Ta2NbC3 (space group Immm), (0 0 1) facet, 18.9 Å thick film / DFT-PBEsol / γ_surf: 3.71 J m-2
NbW2MoS8 (space group P3m1), V_S (q = 0) (site 5 of 8), supercell size: 36 atoms, reference: pure elements / vdW-DF-cx (remark: doubtful: it includes the strain energy of another functional's geometry) / E_f: 3.59 eV
SnSiO4 (space group Cmmm), (010) surface, 12.9 Å film / hybrid DFT (HSE06) / valence band maximum below the vacuum level: 8.41 eV
BiBr3 (space group P-31m) / vdW-DF-cx / direction-averaged hole mass mh (harmonic mean): 1.253 m_0
fluorite-type CoSi2 (space group Fm-3m), neutral Si vacancy, 24-atom cell, Si-rich / DFT-PBEsol / E_f: 2.84 eV
Mg2ZnO3 (space group Immm), (0 1 0) facet, 8.5 Å thick film / HSE06@PBE / theoretical bandgap: 4.22 eV
InGaP2 (space group Pmn21) / HSE06@PBE / theoretical minimum direct band gap: 1.721 eV [experiment: InGaP2 (alloy, F-43m): band gap 1.9 eV (295 K)]
α-PbO, two-dimensional crystal, layer count 4 / DFT (LDA) / electron affinity: 3.29 eV
monoclinic AlGaO3, (1 0 0) facet, 17.7 Å thick film / HSE06@PBE / valence band maximum below the vacuum level: 8.42 eV
KNO3 phase IV, (0 1 0) facet, 10.6 Å thick film / r2SCAN+rVV10 / valence band maximum below the vacuum level: 6.47 eV
Cd3SeTe2 (space group I-4m2), (1 0 0) facet, 4.5 Å thick film / DFT-PBEsol / valence band maximum below the vacuum level: 5.40 eV
GeBiSbTe4 (space group P2_1/m), two-dimensional crystal, layer count 2 / rev-vdW-DF2 / electron affinity: 4.38 eV
Bi2O2Te (space group I4/mmm) / DFT-PBEsol / cell parameter a: 3.964 Å / lattice constant c: 12.61 Å / density: 9.681 g/cm³ / mean nearest-neighbour distance: 2.547 Å / shortest interatomic distance d_min: 2.334 Å [experiment: a = 3.98, c = 12.7 Å (tetragonal layered)]
zinc-blende CdO, (1 1 0) facet, 9.0 Å thick film / DFT-PBE / theoretical minimum direct band gap: 0.521 eV [experiment: bulk CdO (Fm-3m): smallest direct gap 2.2 eV]
ZrSnGe4Si2O16 (space group Cm) / DFT (r2SCAN) / average distance from Sn to its 6 nearest neighbors: 2.044 Å / average distance from Zr to its 6 nearest neighbors: 2.058 Å
rutile-type IrO2, (1 0 0) facet, 9.1 Å thick film / DFT-PBEsol / average DOS within approximately ±0.2 eV of the Fermi level: 0.759 states/eV per atom
β-Si3N4, (0001) facet, 4.4 Å thick film / MACE-MPA-0+D3(BJ) (machine-learned potential) / γ_surf: 3.02 J m-2 [experiment: Si3N4 (phase not stated): mean surface energy 1.8 J/m² (clean powder)]
SnPb2HgSeTe3 (space group Pm) / DFT-PBEsol / excess enthalpy over a mechanical mixture of Amm2 Pb3HgSeTe3 and Amm2 Sn3HgSeTe3: -0.040 meV atom⁻¹
TiNb2Al9 (space group C2/m) / PET-OMat-S (machine-learned potential) / lowest zone-centre optic mode frequency (negative when imaginary): 139.3 1/cm
Hg3STe2 (space group P3m1) / PET-OMat-S (machine-learned potential) / cell volume per atom: 33.6 Å³ per atom
Sr2BN2Br (space group R-3m), V_N (q = 0), supercell size: 24 atoms, reference: pure elements / DFT (r2SCAN) (remark: doubtful: it includes the strain energy of another functional's geometry) / E_f: 4.35 eV
Mn2Fe3Ni7 (space group Fmmm) / SevenNet-0 (machine-learned potential) / Voigt–Reuss–Hill shear modulus: 49.27 GPa / VRH Young's modulus: 131.8 GPa / VRH Poisson's ratio: 0.338
Cd2Hg3Se2Te3 (space group Imm2) / MACE-MPA-0 (machine-learned potential) (remark: without LO-TO splitting) / highest-frequency Γ mode without LO–TO splitting: 164 1/cm
KO3Br (space group R3m), (11-20) surface, 15.1 Å film / PET-OMat-S (machine-learned potential) / γ_surf: 0.10 J m-2